Computed values

Within DFT-r2SCAN, TaCrNiB2 in Imm2 is found to have a largest atomic moment of 0.83 μB, a magnetisation of 0.00 T, a size of the spin polarisation at Fermi level of 0.00 % and a lead of parallel spins over the best other order of -19 meV per magnetic atom.

Within DFT-r2SCAN, SrLa₃Mn₄Sn₄ in Pm is found to have a largest atomic moment of 4.19 μB, a magnetisation of 0.00 T, a size of the spin polarisation at Fermi level of 15 % and a lead of parallel spins over the best other order of -27 meV per magnetic atom.

Within r2SCAN+U, Mg₂FeGaAl₂O₈ in C222₁ is found to have a largest atomic moment of 3.83 μB, a magnetisation of 0.00 T and a lead of parallel spins over the best other order of -16 meV per magnetic atom.

2H-BaMnO3 in P63/mmc was studied in r2SCAN+U, where its largest atomic moment equals 2.54 μB, its magnetisation equals 0.00 T and its lead of parallel spins over the best other order equals -106 meV per magnetic atom. In the lab, it shows an ordered moment of 1.31 μB (for Mn, 1.7 K, neutron powder diffraction).

Within DFT-r2SCAN, La₄Sn₂O in I4/mmm is found to have a largest atomic moment of 0.19 μB, a magnetisation of 0.09 T and a size of the spin polarisation at Fermi level of 47 %.

TiVO3 in R-3 was studied in DFT-r2SCAN, where its largest atomic moment equals 1.86 μB, its magnetisation equals 0.00 T and its lead of parallel spins over the best other order equals -286 meV per magnetic atom.

ZnSc₄N₃ in P6₃/mmc was studied in DFT-r2SCAN, where its largest atomic moment equals 0.04 μB, its magnetisation equals 0.03 T and its size of the spin polarisation at Fermi level equals 42 %.

Sc₅MoTcC₇ in Amm2 was studied in DFT-r2SCAN, where its largest atomic moment equals 0.16 μB, its magnetisation equals 0.00 T, its size of the spin polarisation at Fermi level equals 0.00 % and its lead of parallel spins over the best other order equals -41 meV per magnetic atom.

KSr₂As in R-3m was studied in r2SCAN+rVV10 (remark: the magnetic order is undecided), where its largest atomic moment equals 0.04 μB, its magnetisation equals 0.03 T and its size of the spin polarisation at Fermi level equals 28 %.

Within DFT-r2SCAN, MnFeCo₆ in P4/mmm is found to have a largest atomic moment of 3.39 μB, a magnetisation of 2.28 T, a size of the spin polarisation at Fermi level of 68 % and a lead of parallel spins over the best other order of 136 meV per magnetic atom.

Within r2SCAN+U, Ni4Nb2O9 in P3c1 (remark: the magnetic order is undecided) is found to have a largest atomic moment of 1.68 μB, a magnetisation of 0.00 T and a lead of parallel spins over the best other order of -7 meV per magnetic atom.

Within DFT-r2SCAN, NdZrCrB₆ in Pbam (remark: 4f moments left out) is found to have a largest atomic moment of 1.66 μB, a magnetisation of 0.00 T, a size of the spin polarisation at Fermi level of 0.00 % and a lead of parallel spins over the best other order of -73 meV per magnetic atom.

Within DFT-r2SCAN, CaNi₅O₁₀ in C2/m is found to have a largest atomic moment of 1.56 μB, a magnetisation of 0.00 T and a lead of parallel spins over the best other order of -5 meV per magnetic atom.

Within r2SCAN+U, V3O7 in R3m (remark: the magnetic order is undecided) is found to have a largest atomic moment of 0.63 μB, a magnetisation of 0.03 T and a lead of parallel spins over the best other order of 0.0 meV per magnetic atom.

Within r2SCAN+U, LiCuO₂ in Fd-3m is found to have a largest atomic moment of 0.99 μB, a magnetisation of 0.68 T and a lead of parallel spins over the best other order of 23 meV per magnetic atom.

Within DFT-r2SCAN, HfZr₂C₂ in R-3m is found to have a largest atomic moment of 0.10 μB, a magnetisation of 0.00 T, a size of the spin polarisation at Fermi level of 0.00 % and a lead of parallel spins over the best other order of -10 meV per magnetic atom.

HfSnS₂ in P6₃/mmc was studied in r2SCAN+rVV10 (remark: the magnetic order is undecided), where its largest atomic moment equals 0.23 μB, its magnetisation equals 0.08 T, its size of the spin polarisation at Fermi level equals 48 % and its lead of parallel spins over the best other order equals 3 meV per magnetic atom.

Within DFT-r2SCAN, LiVAu₆ in Fm-3m is found to have a largest atomic moment of 2.65 μB, a magnetisation of 0.30 T, a size of the spin polarisation at Fermi level of 9 % and a lead of parallel spins over the best other order of 134 meV per magnetic atom.

Within r2SCAN+U, Cu5MgO8 in I-4m2 is found to have a largest atomic moment of 0.99 μB and a magnetisation of 0.00 T.

CuPd₄O₅ in Ama2 was studied in r2SCAN+U, where its largest atomic moment equals 0.62 μB, its magnetisation equals 0.00 T and its lead of parallel spins over the best other order equals -6.2 meV per magnetic atom.

CsCrVO₃F₃ in Pnma was studied in r2SCAN+U (remark: the magnetic order is undecided), where its largest atomic moment equals 2.37 μB, its magnetisation equals 0.27 T and its lead of parallel spins over the best other order equals 1 meV per magnetic atom.

Within revTPSS, Zr2Fe3Al in R-3m is found to have a largest atomic moment of 1.63 μB, a magnetisation of 0.50 T, a size of the spin polarisation at Fermi level of 13 % and a lead of parallel spins over the best other order of 12 meV per magnetic atom.

W₂Mn in I4/mmm was studied in DFT-r2SCAN, where its largest atomic moment equals 2.88 μB, its magnetisation equals 0.00 T, its size of the spin polarisation at Fermi level equals 0.00 % and its lead of parallel spins over the best other order equals -68 meV per magnetic atom.

GdSiBO₅ in P2₁/c was studied in DFT-r2SCAN, where its largest atomic moment equals 6.85 μB.